Q: What does rVV10 give for MgMnSi (space group P4/nmm) (remark: without LO-TO splitting)?
A: The highest phonon wavenumber at q = 0 (without LO–TO splitting) is 361 1/cm.

Task: estimate the GGA-PBEsol result for BaSr₂Lu₂O₆ (space group I4/mmm) (remark: without LO-TO splitting).
Answer: highest phonon wavenumber at q = 0 (without LO–TO splitting) 641 1/cm

Task: estimate the SevenNet-0+D3(BJ) (machine-learned potential) result for C₁₀Br₈N₂ (space group P2₁/c) (remark: without LO-TO splitting).
Answer: highest phonon wavenumber at q = 0 (without LO–TO splitting) 2069 1/cm

Q: What does SevenNet-0 (machine-learned potential) give for Os₂CoGe (space group F4̄3m) (remark: without LO-TO splitting)?
A: The highest phonon wavenumber at q = 0 (without LO–TO splitting) is 113 1/cm.

Q: What does GGA-PBEsol give for Rb4NaI5 (space group Immm) (remark: without LO-TO splitting)?
A: The highest phonon wavenumber at q = 0 (without LO–TO splitting) is 121 1/cm.

Task: estimate the PET-MAD-S 1.6 (machine-learned potential) result for InGa4P2Bi3 (space group Imm2) (remark: without LO-TO splitting).
Answer: highest phonon wavenumber at q = 0 (without LO–TO splitting) 330 1/cm

Q: What does EAM (force field) give for CoAuAl (space group F4̄3m) (remark: not the ground state; without LO-TO splitting)?
A: The highest phonon wavenumber at q = 0 (without LO–TO splitting) is 231 1/cm.

Q: What does GGA-PBEsol give for TiCu₃Al₂ (space group P6₃/mmc) (remark: without LO-TO splitting)?
A: The highest phonon wavenumber at q = 0 (without LO–TO splitting) is 337 1/cm.

Q: What does PET-MAD-S 1.6 (machine-learned potential) give for ZrTi5AlAs2 (space group Amm2) (remark: without LO-TO splitting)?
A: The highest phonon wavenumber at q = 0 (without LO–TO splitting) is 470 1/cm.

Task: estimate the PET-OMat-S (machine-learned potential) result for Ni₂AgCu₃ (space group P4/mmm) (remark: without LO-TO splitting).
Answer: highest phonon wavenumber at q = 0 (without LO–TO splitting) 266 1/cm

Task: estimate the MACE-MPA-0 (machine-learned potential) result for AsGaO2S (space group P4mm) (remark: without LO-TO splitting).
Answer: highest phonon wavenumber at q = 0 (without LO–TO splitting) 555 1/cm

Task: estimate the CHGNet 0.3.0 (machine-learned potential) result for hexagonal close-packed Ru (remark: without LO-TO splitting).
Answer: highest phonon wavenumber at q = 0 (without LO–TO splitting) 99 1/cm

When CO2 (alpha-CO2 (cubic), Pa-3) is measured, the highest zone-centre phonon is 2344 cm⁻¹ (film, 65 K, infrared transmission spectroscopy).
Q: What does PET-MAD-S 1.6+D3(BJ) (machine-learned potential) give for CO₂ (space group P4₂/mnm) (remark: without LO-TO splitting)?
A: The highest phonon wavenumber at q = 0 (without LO–TO splitting) is 2276 1/cm.

Task: estimate the GGA-PBEsol result for LiAgC₂N₂ (space group R3̄m) (remark: without LO-TO splitting).
Answer: highest phonon wavenumber at q = 0 (without LO–TO splitting) 2207 1/cm

Task: estimate the PET-MAD-S 1.6 (machine-learned potential) result for AuGaCl₄ (space group I4̄) (remark: doubtful: it relaxed to a cell whose proportions differ from the given one's by over 8%; without LO-TO splitting).
Answer: highest phonon wavenumber at q = 0 (without LO–TO splitting) 360 1/cm

Q: What does MACE-MPA-0 (machine-learned potential) give for ordered Ca₂IrNiAl₀.₅Ga₀.₅ (space group C2) (remark: without LO-TO splitting)?
A: The highest phonon wavenumber at q = 0 (without LO–TO splitting) is 305 1/cm.

Q: What does GGA-PBEsol give for AuCu₄Ni₂ (space group P1̄) (remark: without LO-TO splitting)?
A: The highest phonon wavenumber at q = 0 (without LO–TO splitting) is 242 1/cm.

Q: What does GGA-PBEsol give for Na₂LaYSe₄ (space group P2/m) (remark: without LO-TO splitting)?
A: The highest phonon wavenumber at q = 0 (without LO–TO splitting) is 204 1/cm.

Task: estimate the EAM (force field) result for Fe2CoPt3 (space group Cmmm) (remark: without LO-TO splitting).
Answer: highest phonon wavenumber at q = 0 (without LO–TO splitting) 238 1/cm

Q: What does GGA-PBEsol give for Cd₂Zn₃Ga₃ (space group R32) (remark: without LO-TO splitting)?
A: The highest phonon wavenumber at q = 0 (without LO–TO splitting) is 202 1/cm.

Task: estimate the SevenNet-0 (machine-learned potential) result for PbCuF₄ (space group C2/m) (remark: without LO-TO splitting).
Answer: highest phonon wavenumber at q = 0 (without LO–TO splitting) 406 1/cm

Q: What does MACE-MPA-0 (machine-learned potential) give for Ba₂NiCuAs₂ (space group P6̄m2) (remark: without LO-TO splitting)?
A: The highest phonon wavenumber at q = 0 (without LO–TO splitting) is 173 1/cm.

Task: estimate the PET-OMAD-S (machine-learned potential) result for Nb₂GaSi (space group P6₃/mmc) (remark: without LO-TO splitting).
Answer: highest phonon wavenumber at q = 0 (without LO–TO splitting) 440 1/cm

Q: What does DFT-LDA give for ordered LiBr₀.₅I₀.₅ (space group P4/mmm) (remark: without LO-TO splitting)?
A: The highest phonon wavenumber at q = 0 (without LO–TO splitting) is 293 1/cm.

Task: estimate the MACE-MPA-0 (machine-learned potential) result for La₂FeRu₂Ni (space group C2/m) (remark: without LO-TO splitting).
Answer: highest phonon wavenumber at q = 0 (without LO–TO splitting) 205 1/cm

Q: What does vdW-DF2 give for CdCoO₂ (space group P4/mmm) (remark: without LO-TO splitting)?
A: The highest phonon wavenumber at q = 0 (without LO–TO splitting) is 406 1/cm.

Task: estimate the MACE-MPA-0 (machine-learned potential) result for Pt7AuSn (space group Imm2) (remark: without LO-TO splitting).
Answer: highest phonon wavenumber at q = 0 (without LO–TO splitting) 155 1/cm

Task: estimate the MACE-MPA-0 (machine-learned potential) result for ordered Mg₀.₂Cd₀.₄Zn₀.₄O (space group I4̄m2) (remark: without LO-TO splitting).
Answer: highest phonon wavenumber at q = 0 (without LO–TO splitting) 519 1/cm

Task: estimate the HSE06+D3(BJ) result for ReW3Se7Te (space group P3m1) (remark: without LO-TO splitting).
Answer: highest phonon wavenumber at q = 0 (without LO–TO splitting) 328 1/cm

Q: What does PET-MAD-S 1.6 (machine-learned potential) give for Au3PSe4 (space group Pmn21) (remark: without LO-TO splitting)?
A: The highest phonon wavenumber at q = 0 (without LO–TO splitting) is 373 1/cm.

Q: What does PET-MAD-S 1.6 (machine-learned potential) give for ordered Sn₁.₅Si₂.₅C₃ (space group R3m) (remark: without LO-TO splitting)?
A: The highest phonon wavenumber at q = 0 (without LO–TO splitting) is 1094 1/cm.

Task: estimate the PET-OMat-S (machine-learned potential) result for MgIn₂SiTeSe₃ (space group Cm) (remark: without LO-TO splitting).
Answer: highest phonon wavenumber at q = 0 (without LO–TO splitting) 391 1/cm